magnesium alanate (MgAl2H8), free-standing 2D crystal, +0.5% biaxial strain in its plane; HSE; calculated smallest direct gap 6.084 eV
cubic perovskite barium zirconate, +0.8% uniaxial strain along [111]; LDA; energy relative to the unstrained cell 0.590 meV/atom; uniaxial stress, positive in tension 1.810 GPa
8H-ZnS (P63mc), -1% biaxial strain in the (10-10) plane; GGA-PBEsol; volume 19.0 Å³/atom; vs experiment: unstrained ZnS (8-layer polytype, P63mc): volume = 19.71 Å³/atom (diffraction)
CrMnO4 (Cmmm, No. 65), +2.4% uniaxial strain along [001]; GGA-PBE; density of states within about 0.2 eV of the Fermi level 0.286 states/eV per atom; spin polarisation near the Fermi level -78.64 %; largest spin moment on one atom 2.517 μB; energy relative to the unstrained cell 5.717 meV/atom; uniaxial stress, positive in tension 8.270 GPa